Task: estimate the PW91 result for MnAgAl<sub>2</sub> in #123.
Answer: net moment 0.50 μB/atom

Task: estimate the DFT (r2SCAN) result for NaLuVO<sub>4</sub> in #57.
Answer: net moment 0.00 μB/atom

Task: estimate the DFT (PBE) result for SmZnSi in #129 (-3% uniaxial strain along [100]).
Answer: net moment 2.01 μB/atom

Q: What does DFT (PBEsol) give for Pt<sub>2</sub>VPdGe<sub>2</sub>Si<sub>2</sub> in #6?
A: The net moment is 0.14 μB/atom.

As measured, unstrained CuFe (alloy, Fm-3m) has a saturation moment per atom of 1.162 μB (0 K, saturation magnetization).
Task: estimate the DFT (PBEsol) result for CuFe in P-6m2 (-3% biaxial strain in the (10-10) plane, other dimensions held).
Answer: net moment 1.10 μB/atom

Experiment gives unstrained CrTe (P63/mmc) a saturation moment per atom of 1.2 μB.
Task: estimate the DFT (PBE) result for NiAs-type chromium monotelluride (+2.25% shear strain between [11-20] and [0001]).
Answer: net moment 1.92 μB/atom

Task: estimate the DFT (PBE) result for Co2Ag2AlAs in P3m1 (+4.5% uniaxial strain along [0001], other dimensions held) (remark: doubtful).
Answer: net moment 0.00 μB/atom

Q: What does DFT (PBE) give for Cu<sub>2</sub>FeSn in #38?
A: The net moment is 0.58 μB/atom.

Q: What does DFT (PBE) give for CuMnSb in I-4m2 (+1% biaxial strain in the (001) plane)?
A: The net moment is 0.00 μB/atom.

Q: What does DFT (r2SCAN) give for AgNiRhF<sub>6</sub> in #102?
A: The net moment is 0.22 μB/atom.

Q: What does DFT (PBE) give for VW<sub>2</sub>NbS<sub>8</sub> in #25 (+2% uniaxial strain along [100], other dimensions held)?
A: The net moment is 0.12 μB/atom.

Q: What does DFT (LDA) give for Mn<sub>2</sub>Fe<sub>3</sub>Pt<sub>3</sub> in #25 (remark: doubtful)?
A: The net moment is 0.64 μB/atom.